lanthanum yttrium titanium oxide (LaYTiO₅) (#1) by GAM -> calculated widest gap near the Fermi level 2.944 eV, calculated gap between filled and empty levels 2.944 eV
WMoSe4 (P-6m2) by DD-r2SCANH -> calculated widest gap near the Fermi level 1.407 eV, calculated gap between filled and empty levels 1.407 eV; vs measured: Mo0.5W0.5Se2 (monolayer, P63/mmc): optical gap 1.57 eV (monolayer, 300 K, photoluminescence)
ferroelectric LiTaO3 (R3c), Cu substituting for Li, 1 in 14 by GGA-PBEsol -> calculated widest gap near the Fermi level 1.717 eV, calculated gap between filled and empty levels 1.717 eV; vs measured: undoped LiTaO3 (R3c): band gap 4.8 eV (powder, UV-vis diffuse reflectance)
scandium gallium oxide (ScGaO₃) (#194), neutral antisite Sc on the Ga sublattice (Sc_Ga), 30-atom cell by GGA-PBEsol -> calculated widest gap near the Fermi level 2.414 eV, calculated gap between filled and empty levels 2.414 eV
scandium gallium aluminum nitride (ScGa₄Al₃N₈) (#8), Zn substituting for Ga (Zn_Ga) (site 4 of 4), 1 in 8 by r²SCAN (remark: doubtful) -> calculated widest gap near the Fermi level 2.920 eV
2H-SiC by HSE -> calculated widest gap near the Fermi level 3.192 eV, calculated gap between filled and empty levels 3.192 eV; vs measured: band gap 3.2 eV (2H)
Ga₅AlAs₃Sb₃ (#6) by PBEsol0 -> calculated widest gap near the Fermi level 0.842 eV, calculated gap between filled and empty levels 0.842 eV
Mg2PN3 (Cmc21), Co substituting for P, 25% Co by LDA -> calculated widest gap near the Fermi level 2.062 eV, calculated gap between filled and empty levels 0.460 eV; vs measured: undoped Mg2PN3 (Cmc21): band gap 5.3 eV (powder, N K-edge X-ray emission and absorption spectroscopy)